{"compound": "monoclinic Cl4In2Zn", "space_group": "C2/m, #12", "method": "optPBE-vdW", "Hill shear modulus [GPa]": 6.75, "VRH-averaged elastic modulus E [GPa]": 17.51, "VRH Poisson's ratio": 0.297}
{"compound": "HfO2", "space_group": "Pca21", "system": "-2% biaxial strain in the (001) plane", "experiment": "unstrained HfO2 (P21/c): highest zone-centre phonon 773 cm⁻¹ (Raman scattering)", "method": "PBEsol", "remark": "without LO-TO splitting", "highest phonon wavenumber at q = 0 (without LO–TO splitting) [cm^-1]": 756}